Calculated properties

r2SCAN predicts that a neutral Ti vacancy (next to 8 Ti) in Ti₅Nb₂Au in I4/mmm, No. 139 (32-atom host supercell, chemical potentials taken from the elemental phases) has a formation energy of 1.3 eV. rVV10 gives a freestanding sheet of InGaSe₃ in P2₁/m, No. 11 (3 ML) a calculated smallest direct gap of 1.055 eV. r2SCAN predicts that a neutral La-on-Al antisite (5-fold site) in La2Ag4ZnAl3 in C222 (30-atom cell) has a density of states within about 0.4 eV of the Fermi level of 0.589 states/eV per atom. In experiments on bulk Rb2ZrCl4Br2 (alloy, Fm-3m), the optical gap is 3.78 eV (optical band gap). HSEsol predicts that a (010) slab of Rb₂ZrCl₄Br₂ in C2/m, No. 12 (d_slab = 7.2 Å) has a calculated smallest direct gap of 4.575 eV. r2SCAN gives Ni substituting for Ir in IrIn6 in P4/mmm (1 in 4) a density of states within about 0.4 eV of the Fermi level of 0.452 states/eV per atom. PBEsol gives the (110) surface of Pt7Sn3 in C2/m (7.6 Å film) a surface energy of 1.6 J/m². HSE12s predicts that a film with its surfaces parallel to the (100) planes of Ti₂NbC (thickness: approx. 10 Å, indexing: ordered cell) has a calculated band gap of 0.0 eV. PBEsol predicts that a neutral Rh vacancy in RuRhPt6 in P4/mmm (32-atom cell, from the pure elements) has a formation energy of 0.9 eV. HSE06 gives a substitutional Cd impurity at the Co site in Co₂FeAl in Fm-3m, No. 225 (substituted fraction x = 1/16) a density of states within about 0.4 eV of the Fermi level of 0.183 states/eV per atom, a spin polarisation near the Fermi level of 46.52 %, a net spin moment of the cell of 43 μB and a largest spin moment on one atom of 3.227 μB. HSE06 gives the (100) surface of AuSnAs in C2 (16.7 Å film) a work function of 5.0 eV. r2SCAN+D3(BJ) gives S substituting for Se in Sb3Se2 in R-3m (1 in 14) a lattice constant a of 4.068 Å, a lattice constant c of 28.85 Å, a mean distance from the doped site to its 3 nearest neighbours of 2.722 Å and a change in volume per atom of -0.417 %. PET-MAD-S 1.6 (machine-learned potential) gives neutral Se on the Po site in Ba₃Se₂Po in P-3m1, No. 164 (24-atom host supercell, chemical potentials taken from the elemental phases) a formation energy of -1.0 eV. PBEsol predicts that a (100) slab of Sc₂PdCu₂ in P4/mbm, No. 127 (d_slab = 13.7 Å) has a surface energy of 1.5 J/m². SevenNet-l3i5 (machine-learned potential) predicts that Zr₆C₃N₂ in C2/m, No. 12 (remark: without LO-TO splitting) has a highest zone-center phonon of 543 cm⁻¹. r2SCAN predicts that the (100) surface of Ba2HgAsSb in P21/m (15.3 Å film) has an ionization energy of 3.1 eV. r2SCAN gives the (10-10) surface of Au3Cu in R-3m (8.2 Å film) a mean distance to the nearest neighbour of 2.650 Å, a distance between the film's outermost nuclei of 7.809 Å and a shortest distance between two atoms of 2.464 Å. r2SCAN gives Ag₂ZnSnO₄ in Pc, No. 7 a formation energy of -1.0 eV per atom. r2SCAN+D3(BJ) predicts that a freestanding sheet of SbBO₃ has an electron affinity of 2.0 eV. PET-MAD-S 1.6 (machine-learned potential) gives SrCaCr₂O₈ in I-4m2, No. 119 a volume of 15 Å³ per atom. PBEsol gives a (001) slab of Ba₂TaO₄ in I4/mmm, No. 139 (d_slab = 6.6 Å) a density of states within about 0.2 eV of the Fermi level of 0.474 states/eV per atom. r2SCAN gives a (110) slab of Heusler NdCu₂In (d_slab = 4.7 Å) a work function of 2.6 eV. LDA predicts that a (11-20) slab of CuPt-ordered InP₀.₅As₀.₅ (d_slab = 8.5 Å) has a calculated smallest direct gap of 0.949 eV. MACE-MPA-0 (machine-learned potential) gives a neutral S vacancy in shandite Co₃Sn₂S₂ (28-atom host supercell, chemical potentials taken from the elemental phases) a formation energy of 2.3 eV. PET-OMAD-S (machine-learned potential) gives a (100) slab of K₂S₃ in Cmc2₁, No. 36 (d_slab = 10.8 Å) a surface energy of 0.3 J/m². HSE06 predicts that a (11-20) slab of LaZnSi in P6₃/mmc, No. 194 (d_slab = 4.2 Å) has a calculated band gap of 0.0 eV. SevenNet-l3i5 (machine-learned potential) gives Y3Mg2Ga in C2/m a shear modulus (Hill average) of 17.81 GPa, a Young's modulus (Hill average) of 47.54 GPa, an elastic constant C11 of 78.73 GPa, an elastic constant C12 of 38.54 GPa, an elastic constant C13 of 27.27 GPa and an elastic constant C33 of 88.68 GPa. rVV10 gives PbCdI₄ in C2/m, No. 12 a bulk modulus of 18 GPa. SCAN+rVV10 predicts that Rb₆In₅GeAs₆ in P-1, No. 2 (dopant pair: middle) (remark: doubtful: it includes the strain energy of another functional's geometry) has an interaction energy of the pair (negative for attraction) of -0.038 eV. r2SCAN-L predicts that Sc₂NbB₆ in P6/mmm, No. 191 has a density of states within about 0.4 eV of the Fermi level of 0.181 states/eV per atom. PBEsol+SOC gives a (001) slab of perovskite InCrO₃ (d_slab = 7.7 Å) (remark: not the ground state; doubtful: it includes the strain energy of another functional's geometry) a surface energy of 1.5 J/m². HSE06 predicts that a (001) slab of Au₆Ag₂Zn₃ in C2/m, No. 12 (d_slab = 10.3 Å) has a work function of 4.5 eV. HSE06 predicts that a neutral Pd vacancy (next to 3 Si) in Sr3Pd3Si in P-1 (28-atom cell) has a density of states within about 0.4 eV of the Fermi level of 0.401 states/eV per atom.